{"compound": "SnYSbTe4", "system": "sheet", "method": "PBEsol+SOC", "remark": "doubtful", "ionization energy [eV]": 5.75}
{"compound": "CoAgAl", "space_group": "#216", "method": "LDA", "remark": "not the ground state", "net magnetic moment [μB/atom]": 0.46}
{"compound": "SrGa2TiO6", "space_group": "#155", "method": "LAK", "formation energy [eV/atom]": -2.50}
{"compound": "WTiO4", "space_group": "Cmmm", "system": "+3% biaxial strain in the (010) plane, other dimensions held", "method": "r2SCAN", "density of states within about 0.2 eV of the Fermi level [states/eV per atom]": 0.689, "mean in-plane stress, positive in tension [GPa]": 17.62}
{"compound": "ZrTa3Nb4N8", "space_group": "#156", "system": "under 6 GPa", "method": "r2SCAN", "calculated band gap [eV]": 0.00}
{"compound": "Ti4NbN5", "space_group": "#12", "system": "+2% strain applied along the [100] axis", "method": "PBE", "lattice constant a [Å]": 10.27, "lattice constant b [Å]": 3.005, "lattice constant c [Å]": 7.446, "density [g/cm³]": 5.927, "mean distance to the nearest neighbour [Å]": 2.119, "shortest distance from Nb to its first shell of neighbours [Å]": 2.182}
{"compound": "TiSiO4", "space_group": "Cmmm", "system": "+1.6% biaxial strain in the (001) plane", "method": "rigid-ion Morse (force field)", "volume [Å³/atom]": 9.6}
{"compound": "Mg2Cd3Co3O8", "space_group": "Pm", "method": "SevenNet-l3i5 (machine-learned potential)", "remark": "not the ground state", "volume [Å³/atom]": 14.0}
{"compound": "Pb3ZrPtS7", "space_group": "#107", "method": "r2SCAN", "density of states within about 0.4 eV of the Fermi level [states/eV per atom]": 0.243}
{"compound": "GeC3Si6", "space_group": "Cm", "system": "+2% biaxial strain in the (001) plane", "method": "PBEsol", "lattice constant a [Å]": 11.62, "lattice constant b [Å]": 3.400, "lattice constant c [Å]": 8.436, "density [g/cm³]": 3.181, "mean distance to the nearest neighbour [Å]": 1.913, "shortest distance from C to its first shell of neighbours [Å]": 1.593}
{"compound": "TaNb4CN4", "space_group": "#187", "method": "PET-OMAD-S (machine-learned potential)", "volume [Å³/atom]": 10.8}
{"compound": "BaCd2Sb2", "space_group": "#164", "system": "same cell size and shape as BaCd2As2", "method": "PBE", "elastic constant C33 [GPa]": 93.55, "elastic constant C44 [GPa]": 5.27, "Poisson's ratio (Hill average)": 0.413}
{"compound": "Na2MgSn", "space_group": "#194", "system": "-1% strain applied along the [0001] axis", "method": "WC", "volume [Å³/atom]": 27.4, "experiment": "unstrained Na2MgSn (P63/mmc): volume = 27.85 Å³/atom (293 K, diffraction)"}
{"compound": "D022 zirconium trialuminide", "method": "PBE", "lowest optical phonon at the zone centre (negative if imaginary) [cm⁻¹]": 126.6}
{"compound": "A15 V3Ge", "space_group": "#223", "system": "-1.5% biaxial strain parallel to (001)", "method": "LDA", "volume [Å³/atom]": 12.5, "experiment": "unstrained V3Ge (Pm-3n): volume = 13.55 Å³/atom (diffraction)"}
{"compound": "Pb5HfCr4O15", "space_group": "#35", "method": "PBE+U", "volume [Å³/atom]": 13.1}
{"compound": "CuPt-ordered In2PAs", "space_group": "R3m", "method": "PBE+D3(BJ)", "volume [Å³/atom]": 27.3}
{"compound": "triclinic nickel(II) metavanadate", "system": "-2% strain applied along the [001] axis", "method": "PBEsol", "longest distance from V to its first shell of neighbours [Å]": 1.977, "mean transverse strain [%]": 0.537}
{"compound": "PtSSe", "system": "isolated sheet", "method": "HSE06", "remark": "doubtful", "ionization energy [eV]": 6.24}
{"compound": "Lu4PO4Cl", "space_group": "C2/m", "method": "PBE", "density [g/cm³]": 8.181, "mean distance to the nearest neighbour [Å]": 2.297, "lattice constant b [Å]": 3.743}
{"compound": "ordered Ta0.2Nb0.8P", "space_group": "#38", "method": "PBEsol", "volume [Å³/atom]": 15.6}
{"compound": "GaBAsSb", "space_group": "#156", "method": "PET-MAD-S 1.6 (machine-learned potential)", "remark": "doubtful: it relaxed to a cell whose proportions differ from the given one's by over 8%", "volume [Å³/atom]": 21.1}
{"compound": "BiCuCoSn", "space_group": "#156", "system": "same cell size and shape as AuCuCoSn", "method": "vdW-DF-C09", "density of states within about 0.2 eV of the Fermi level [states/eV per atom]": 0.538, "mean Fermi velocity [10⁵ m/s]": 5.529}
{"compound": "HgInGaTe4", "space_group": "I-4", "system": "+2.25% biaxial strain in the (001) plane, other dimensions held", "method": "PET-OMAD-S (machine-learned potential)", "energy relative to the unstrained cell [meV/atom]": 5.037, "mean in-plane stress, positive in tension [GPa]": 1.024}